DFT results

## Y₃ScS₆ (P2₁/m)
r2SCAN+rVV10 results
bulk modulus: 92 GPa

## Sr₁₅SiO₁₆ (R3m)
DFT-r2SCAN results
bulk modulus: 79 GPa

## KLiY2Ge2S6 (P-1)
r2SCAN+rVV10 results
bulk modulus: 24 GPa

## lithium hexafluoroniobate (R-3)
r2SCAN+rVV10 results
bulk modulus: 21 GPa

## PbIn32Sn8S31 (R3)
DFT-r2SCAN results
bulk modulus: 30 GPa

## Fe4BP2 (I4/mcm)
DFT-r2SCAN results
bulk modulus: 146 GPa

## NiAs-type manganese monoantimonide (P6₃/mmc)
DFT-r2SCAN results
bulk modulus: 54 GPa

## Al(NH₃)PO₄ (P3)
r2SCAN+D4 results
bulk modulus: 29 GPa

## LiCuZnSiS₄ (P-42₁m)
DFT-r2SCAN results
bulk modulus: 65 GPa

## Sc₃Sb₅O₁₂ (I-43m)
DFT-r2SCAN results
bulk modulus: 85 GPa

## RaAg₂GeS₄ (P3₁21)
r2SCAN+rVV10 results
bulk modulus: 51 GPa

## BaAuSb (P6₃/mmc)
DFT-r2SCAN results
bulk modulus: 50 GPa

## hafnium titanate (I4₁md)
DFT-r2SCAN results
bulk modulus: 228 GPa
measured: HfTiO4 (columbite-type (alpha-PbO2), disordered cations, Pbcn): bulk modulus 147 GPa (ceramic, 300 K, high-pressure x-ray diffraction)

## NiCo₂MnNb₂O₉ (P-3)
r2SCAN+rVV10 results
bulk modulus: 180 GPa

## Hf₁₂Os₉Au₅ (Cmmm)
DFT-r2SCAN results
bulk modulus: 212 GPa

## Cu₂CdHfS₄ (P-42m)
DFT-r2SCAN results
bulk modulus: 58 GPa

## Ra₅N₃ (C2/m)
r2SCAN+rVV10 results
bulk modulus: 19 GPa

## Ba₂Y₂O₅ (Pnma)
DFT-r2SCAN results
bulk modulus: 89 GPa

## CsLiCu₂Si₄O₁₂ (C2/m)
r2SCAN+U results
bulk modulus: 68 GPa

## Ca₃InAs₃ (Pnma)
r2SCAN+rVV10 results
bulk modulus: 50 GPa

## La₂MgMnO₆ (P2₁/c)
r2SCAN+U results
bulk modulus: 157 GPa

## Mg₂HfSn₂Se₈ (P4₃)
r2SCAN+rVV10 results
bulk modulus: 45 GPa

## Lu₃Hf₂N₅ (R-3m)
DFT-r2SCAN results
bulk modulus: 226 GPa

## Cs₃Mo₂O₈ (C2/m)
r2SCAN+U results
bulk modulus: 21 GPa